Simulation summary

We ran GLLB-SC on SbSeI [Pnma] (on the r2SCAN+rVV10 structure) and found that its theoretical E_g (direct) is 2.46 eV.
When the rubidium terbium selenide RbTbSe₂ [R3̄m] (on the r2SCAN+rVV10 structure) is calculated with G0W0@PBE (remark: 4f levels left out), the theoretical E_g (direct) is 4.04 eV.
Measurements on AlSb (F-43m) find a smallest direct gap of 2.32 eV. When the aluminum antimonide AlSb (on the r2SCAN+rVV10 structure) is calculated with G0W0@r2SCAN, plus r2SCAN's shift by spin-orbit coupling, the theoretical E_g (direct) is 2.32 eV.
Experiment gives CdSe (P63mc) a band gap of 1.73 eV (bulk). When hexagonal CdSe (on the r2SCAN+rVV10 structure) is calculated with TASK, the theoretical E_g (direct) is 2.11 eV.
Experimentally, ZnTe (F-43m) has a band gap of 2.25 eV (cubic, 300 K). When the zinc telluride ZnTe (on the r2SCAN+rVV10 structure) is calculated with hybrid DFT (HSE06), the theoretical E_g (direct) is 2.32 eV.
When LiBr (Fm-3m) is measured, the optical gap is 7.2 eV (lowest absorption peak). We ran PBEsol-1/2 on rock salt LiBr (on the r2SCAN structure) and found that its theoretical E_g (direct) is 7.05 eV.
Measurements on BiSeI (Pnma) find a smallest direct gap of 1.39 eV (film, room-temperature photoluminescence peak). We ran revPBE+D3 on BiSeI [Pnma] and found that its theoretical E_g (direct) is 1.51 eV.
Measurements on LaScO3 (Pnma) find a band gap of 6.0 eV (onset of optical conductivity). We ran r2SCANh on orthorhombic LaScO₃ [Pnma] and found that its theoretical E_g (direct) is 5.51 eV.
When the rubidium copper vanadium sulfide Rb₂CuVS₄ [Fddd] is calculated with PBE0, the theoretical E_g (direct) is 3.35 eV.
When α-Li₂O is calculated with SCAN, the theoretical E_g (direct) is 6.20 eV.
We ran hybrid DFT (HSE06) on half-Heusler ErPdSb (remark: 4f levels left out) and found that its theoretical E_g (direct) is 1.29 eV.
Measurements on CuN3 (I41/a) find a band gap of 4.17 eV. When alpha-CuN₃ (on the r2SCAN structure) is calculated with DD-r2SCANH with spin-orbit coupling, the theoretical E_g (direct) is 2.68 eV.
When SnS2 (P-3m1) is measured, the smallest direct gap is 2.88 eV (CdI2 type, single crystal, forbidden direct transitions, optical absorption). When 2H-SnS₂ (on the r2SCAN+rVV10 structure) is calculated with G0W0@r2SCAN, the theoretical E_g (direct) is 2.98 eV.
As measured, CdMoTeO6 (P-421m) has a band gap of 3.59 eV (tetragonal). We ran G0W0@PBE on CdMoTeO₆ [P4̄2₁m] (on the r2SCAN+rVV10 structure) and found that its theoretical E_g (direct) is 4.92 eV.
When H-form P₄O₁₀ is calculated with vdW-DF3-opt2, the theoretical E_g (direct) is 5.49 eV.
We ran HSE06+D3 on the sodium hydride NaH [Fm3̄m] and found that its theoretical E_g (direct) is 6.04 eV.
When Nb3Se5Cl7 (P21/m) is measured, the band gap is 1.49 eV (monoclinic, 300 K). We ran RPBE on Nb₃Se₅Cl₇ [P2₁/m] (remark: it relaxed far from the starting structure) and found that its theoretical E_g (direct) is 1.19 eV.
We ran hybrid DFT (HSE06) on the barium magnesium niobium oxide Ba₃MgNb₂O₉ [P3̄m1] and found that its theoretical E_g (direct) is 4.57 eV.
In the lab, Sb2Se3 (Pnma) shows a smallest direct gap of 1.22 eV. When antimonselite (Sb₂Se₃) is calculated with DFT (PBE), the theoretical E_g (direct) is 0.79 eV.
When the cesium cadmium gold sulfide CsCdAuS₂ [Cmme] (on the r2SCAN+rVV10 structure) is calculated with evGW0, the theoretical E_g (direct) is 4.09 eV.
Measurements on CdIn2Te4 (I-4) find a smallest direct gap of 1.25 eV. When defect chalcopyrite CdIn₂Te₄ [I4̄] (on the r2SCAN+rVV10 structure) is calculated with HSE06 with spin-orbit coupling, the theoretical E_g (direct) is 1.36 eV.
In experiments on TlBiS2 (R-3m), the band gap is 0.4 eV. We ran PBE0 on the thallium bismuth sulfide TlBiS₂ [R3̄m] and found that its theoretical E_g (direct) is 1.56 eV.
Measurements on KBr (Fm-3m) find a band gap of 7.4 eV. When rock salt KBr (on the r2SCAN+rVV10 structure) is calculated with an optimally tuned hybrid with spin-orbit coupling, the theoretical E_g (direct) is 7.84 eV.
Experiment gives AgCl (Fm-3m) a smallest direct gap of 5.15 eV. When rock-salt AgCl [Fm-3m] is calculated with r2SCAN0, the theoretical E_g (direct) is 5.60 eV.
When hexagonal Pr₂O₃ is calculated with r2SCAN0 (remark: 4f levels left out), the theoretical E_g (direct) is 6.56 eV.
Measurements on Ag2WO4 (Pnn2) find an optical gap of 3.22 eV (at an unstated temperature, on a commercial sample). We ran DD-r2SCANH with spin-orbit coupling on the silver tungsten oxide Ag₂WO₄ [Pnn2] (on the HSE06 structure) and found that its theoretical E_g (direct) is 3.96 eV.
Experiment gives Cs2MgSn3Se8 (P212121) a band gap of 1.92 eV (orthorhombic). When the cesium magnesium tin selenide Cs₂MgSn₃Se₈ [P2₁2₁2₁] (on the r2SCAN+rVV10 structure) is calculated with PBEsol-1/2, the theoretical E_g (direct) is 2.02 eV.
We ran vdW-DF3-opt2 on Na2WO4 [Fd-3m] and found that its theoretical E_g (direct) is 5.03 eV.
Experimentally, YPO4 (I41/amd) has an optical gap of 8.55 eV (powder, 7 K, exciton peak in VUV luminescence excitation spectrum). We ran PBE0 on xenotime YPO4 [I41/amd] and found that its theoretical E_g (direct) is 8.82 eV.
Measurements on HgIn2Se4 (I-4) find a band gap of 1.45 eV. When HgIn2Se4 [I-4] is calculated with r2SCAN0, the theoretical E_g (direct) is 2.36 eV.
In experiments on InSb2S4Cl (C2/m), the band gap is 1.8 eV (UV-vis diffuse reflectance). We ran B3LYP on InSb₂S₄Cl [C2/m] and found that its theoretical E_g (direct) is 2.64 eV.
In experiments on Rb(H2SeO3)(HSeO3) (P212121), the optical gap is 4.84 eV (single crystal, 293 K, optical absorption edge). When Rb(H₂SeO₃)(HSeO₃) [P2₁2₁2₁] is calculated with BEEF-vdW, the theoretical E_g (direct) is 4.04 eV.